First-principles data

- Fe7Mn (I4/mmm), sheared by +5.4% between the [100] and [001] axes: GGA-PBEsol N(E) within ~0.2 eV of E_F 0.999 states/eV per atom, spin polarization around the Fermi energy 42.62 %, maximum local spin moment 2.253 μB, strain energy 14.39 meV/atom, τ 7.868 GPa
- Ga2BaSe2Te2 (Cccm): HISS calculated min. direct gap 2.246 eV, harmonic mean of the directional hole effective masses 0.621 mₑ, Hill-averaged shear modulus G_H 15.53 GPa, Young's modulus E in the Hill approximation 39.04 GPa, VRH Poisson's ratio 0.257, polycrystalline P-wave velocity 3.078 km s⁻¹
- B5NPSb3 (Cm): r²SCAN formation energy 0.32 eV atom⁻¹
- MoTi2SiGe5 (C2): r²SCAN mass density 7.086 g/cm3, ⟨d_NN⟩ 2.607 Å, unit cell dimension a 4.855 Å, length of lattice vector b 8.423 Å, c-axis lattice parameter 6.681 Å, lattice parameter β (conventional cell) 90.00 °
- Ir3B2 (Imma), -1.5% axial strain in the [001] direction: GGA-PBEsol volume per atom 11.5 A^3/atom
- CoFe2Ge (F-43m), -2% isotropic strain within the (110) plane: r²SCAN+SOC net magnetization 1.39 μ_B/atom [measured: unstrained CoFe2Ge (F-43m): saturation moment per atom = 1.35 μB (polycrystal, 5 K, SQUID magnetometry at 5 T)]
- Sn6AuAg2Ni3Pd3 (R3), +1% isotropic strain within the (10-10) plane: optPBE-vdW N(E) within ~0.4 eV of E_F 0.372 states/eV per atom
- Au2Ca (P6/mmm): LAK formation energy -0.76 eV atom⁻¹
- Sn2Mn2Sm (I4/mmm), lattice parameters set to SmMn2Ge2 values: PBEsol+U net magnetization 1.78 μ_B/atom
- Hf5Zn2Al (I4/mmm): HSE formation energy -0.18 eV atom⁻¹
- MnFe2Co4Pt2 (P3m1), +2% biaxial strain in the (0001) plane, other dimensions held: HSE (remark: doubtful: the cells may be in different spin or electronic states, so their differences needn't come from the stated change) N(E) within ~0.2 eV of E_F 0.298 states/eV per atom, spin polarization around the Fermi energy -18.81 %, maximum local spin moment 3.801 μB
- Rh4Co (I4/m): HSE lowest optical phonon frequency at Γ (imaginary shown as negative) 141.2 cm⁻¹
- GaIn5P4Sb2 (Pmm2), lattice parameters set to In5GaAs4Sb2 values: r²SCAN calculated energy band gap 0.00 eV
- In6P4AsSb (P3m1), -1% isotropic strain within the (0001) plane: PBEsol+D3(BJ) calculated energy band gap 0.00 eV
- Li4Rb3KTe4 (I4mm): HSE (remark: doubtful) harmonic mean of the directional hole effective masses 0.792 mₑ
- Au2B2S2TeSe (C2): GGA-PBEsol volume per atom 18.3 A^3/atom